Mn3FeZn2Al2 [Fmmm] was studied in r²SCAN, where its Poisson's ratio νH in the Hill approximation equals 0.237, its longitudinal wave velocity of the polycrystalline aggregate equals 5.828 km/s, its transverse elastic wave velocity in the polycrystal equals 3.422 km/s and its θD from the mean sound velocity equals 476.5 K. Pb2HfNbO6 [Fm-3m] was studied in MACE-MPA-0 (machine-learned potential), where its Poisson's ratio νH in the Hill approximation equals 0.352, its longitudinal wave velocity of the polycrystalline aggregate equals 5.048 km/s, its transverse elastic wave velocity in the polycrystal equals 2.414 km/s and its θD from the mean sound velocity equals 334.4 K. Within PBEsol, Ti4N [Pm-3m] is found to have a Poisson's ratio νH in the Hill approximation of 0.275. AuSnSb [P213] was studied in PBEsol, where its Poisson's ratio νH in the Hill approximation equals 0.369, its longitudinal wave velocity of the polycrystalline aggregate equals 3.390 km/s, its transverse elastic wave velocity in the polycrystal equals 1.544 km/s and its θD from the mean sound velocity equals 178.7 K. Within r²SCAN, Hf3Ir3Co3AlIn2 [Imm2] is found to have a Poisson's ratio νH in the Hill approximation of 0.306, a longitudinal wave velocity of the polycrystalline aggregate of 4.665 km/s, a transverse elastic wave velocity in the polycrystal of 2.468 km/s and a θD from the mean sound velocity of 327.4 K. BaPdSn [P2_13] was studied in PBEsol, where its Poisson's ratio νH in the Hill approximation equals 0.365, its longitudinal wave velocity of the polycrystalline aggregate equals 3.251 km/s, its transverse elastic wave velocity in the polycrystal equals 1.499 km/s and its θD from the mean sound velocity equals 162.6 K. As measured, Nb2O5 (P2/m) has a Poisson's ratio of 0.32 (polycrystal, 295 K, sonic resonance). Within PBEsol, diniobium pentoxide (Nb2O5) [C2/m] is found to have a Poisson's ratio νH in the Hill approximation of 0.334, a longitudinal wave velocity of the polycrystalline aggregate of 5.082 km/s, a transverse elastic wave velocity in the polycrystal of 2.539 km/s and a θD from the mean sound velocity of 326.5 K. VCo3Se4 [P-43m] was studied in BEEF-vdW, where its Poisson's ratio νH in the Hill approximation equals 0.322. CaPtSi [P2_13] was studied in PBEsol, where its Poisson's ratio νH in the Hill approximation equals 0.406, its longitudinal wave velocity of the polycrystalline aggregate equals 4.048 km/s, its transverse elastic wave velocity in the polycrystal equals 1.612 km/s and its θD from the mean sound velocity equals 197.2 K. Within PBEsol, Pd7Au [Fm-3m] is found to have a Poisson's ratio νH in the Hill approximation of 0.387. TaW7 [Pm-3] was studied in PBEsol, where its Poisson's ratio νH in the Hill approximation equals 0.316. Within r²SCAN, RuPdSb [F-43m] is found to have a Poisson's ratio νH in the Hill approximation of 0.361, a longitudinal wave velocity of the polycrystalline aggregate of 4.776 km/s, a transverse elastic wave velocity in the polycrystal of 2.228 km/s and a θD from the mean sound velocity of 282.4 K. rubidium calcium hydride (RbCaH3) [Pm-3m] was studied in vdW-DF, where its Poisson's ratio νH in the Hill approximation equals 0.175, its longitudinal wave velocity of the polycrystalline aggregate equals 4.695 km/s, its transverse elastic wave velocity in the polycrystal equals 2.945 km/s and its θD from the mean sound velocity equals 360.0 K. Mg6Si2N [Fm-3m] was studied in BEEF-vdW, where its Poisson's ratio νH in the Hill approximation equals 0.242, its longitudinal wave velocity of the polycrystalline aggregate equals 7.112 km/s, its transverse elastic wave velocity in the polycrystal equals 4.149 km/s and its θD from the mean sound velocity equals 532.6 K. Within HISS, Hf3ZrN [Pm-3m] is found to have a Poisson's ratio νH in the Hill approximation of 0.264, a longitudinal wave velocity of the polycrystalline aggregate of 4.789 km/s, a transverse elastic wave velocity in the polycrystal of 2.711 km/s and a θD from the mean sound velocity of 339.6 K. In experiments on W (Im-3m), the Poisson's ratio is 0.28 (bcc), the longitudinal speed of sound is 5320 m/s (293 K), the transverse speed of sound is 2879 m/s (bcc, polycrystal) and the Debye temperature is 310 K (bcc, 298 K). wolfram (W) was studied in PBEsol, where its Poisson's ratio νH in the Hill approximation equals 0.292, its longitudinal wave velocity of the polycrystalline aggregate equals 5.232 km/s, its transverse elastic wave velocity in the polycrystal equals 2.835 km/s and its θD from the mean sound velocity equals 376.3 K. Within r²SCAN, FePd3Pt [Cm] is found to have a Poisson's ratio νH in the Hill approximation of 0.361, a longitudinal wave velocity of the polycrystalline aggregate of 4.640 km/s, a transverse elastic wave velocity in the polycrystal of 2.166 km/s and a θD from the mean sound velocity of 297.1 K. Within PBEsol, Cs2InCrI6 [Fm-3m] (remark: not the ground state) is found to have a Poisson's ratio νH in the Hill approximation of 0.294, a longitudinal wave velocity of the polycrystalline aggregate of 2.448 km/s, a transverse elastic wave velocity in the polycrystal of 1.322 km/s and a θD from the mean sound velocity of 127.8 K. Within PBEsol, MnCo4Te6 [R-3] (remark: not the ground state) is found to have a Poisson's ratio νH in the Hill approximation of 0.302, a longitudinal wave velocity of the polycrystalline aggregate of 4.360 km/s, a transverse elastic wave velocity in the polycrystal of 2.321 km/s and a θD from the mean sound velocity of 291.5 K. V6RhNi [Pm-3] was studied in r²SCAN, where its Poisson's ratio νH in the Hill approximation equals 0.295, its longitudinal wave velocity of the polycrystalline aggregate equals 6.977 km/s, its transverse elastic wave velocity in the polycrystal equals 3.764 km/s and its θD from the mean sound velocity equals 533.1 K. SrPd4Ag [F-43m] was studied in PBEsol, where its Poisson's ratio νH in the Hill approximation equals 0.347. Within PBEsol, Mo2Co3Pt4 [C2/m] is found to have a Poisson's ratio νH in the Hill approximation of 0.293, a longitudinal wave velocity of the polycrystalline aggregate of 5.366 km/s, a transverse elastic wave velocity in the polycrystal of 2.904 km/s and a θD from the mean sound velocity of 405.6 K. Within PBEsol, K2YO6I [Fm-3m] is found to have a Poisson's ratio νH in the Hill approximation of 0.241, a longitudinal wave velocity of the polycrystalline aggregate of 6.984 km/s, a transverse elastic wave velocity in the polycrystal of 4.078 km/s and a θD from the mean sound velocity of 560.6 K. La3Li3Sb4 [I-43d] was studied in MACE-MPA-0 (machine-learned potential), where its Poisson's ratio νH in the Hill approximation equals 0.214, its longitudinal wave velocity of the polycrystalline aggregate equals 3.562 km/s, its transverse elastic wave velocity in the polycrystal equals 2.149 km/s and its θD from the mean sound velocity equals 239.6 K. Within MACE-MPA-0 (machine-learned potential), V3Cr5 [Im-3m] is found to have a Poisson's ratio νH in the Hill approximation of 0.320, a longitudinal wave velocity of the polycrystalline aggregate of 7.325 km/s, a transverse elastic wave velocity in the polycrystal of 3.770 km/s and a θD from the mean sound velocity of 544.1 K. Within r²SCAN, PdPt3Te8 [R-3] is found to have a Poisson's ratio νH in the Hill approximation of 0.353, a longitudinal wave velocity of the polycrystalline aggregate of 3.719 km/s, a transverse elastic wave velocity in the polycrystal of 1.771 km/s and a θD from the mean sound velocity of 204.1 K. MnFe2PtNi4 [Amm2] was studied in r²SCAN, where its Poisson's ratio νH in the Hill approximation equals 0.314, its longitudinal wave velocity of the polycrystalline aggregate equals 5.372 km/s, its transverse elastic wave velocity in the polycrystal equals 2.800 km/s and its θD from the mean sound velocity equals 407.1 K. Ba2TiRuO6 [Fm-3m] was studied in r²SCAN, where its Poisson's ratio νH in the Hill approximation equals 0.260, its longitudinal wave velocity of the polycrystalline aggregate equals 6.921 km/s, its transverse elastic wave velocity in the polycrystal equals 3.944 km/s and its θD from the mean sound velocity equals 558.3 K. Cs2KIrF6 [Fm-3m] was studied in PBEsol, where its Poisson's ratio νH in the Hill approximation equals 0.319, its longitudinal wave velocity of the polycrystalline aggregate equals 3.314 km/s, its transverse elastic wave velocity in the polycrystal equals 1.709 km/s and its θD from the mean sound velocity equals 215.2 K. Within PBEsol, Ca3AlO [Pm-3m] is found to have a Poisson's ratio νH in the Hill approximation of 0.293. Within PBEsol, L12 trinickel silicide is found to have a Poisson's ratio νH in the Hill approximation of 0.288, a longitudinal wave velocity of the polycrystalline aggregate of 6.957 km/s, a transverse elastic wave velocity in the polycrystal of 3.796 km/s and a θD from the mean sound velocity of 578.0 K. Within HSE06, Sc3SiC [Pm-3m] is found to have a Poisson's ratio νH in the Hill approximation of 0.172.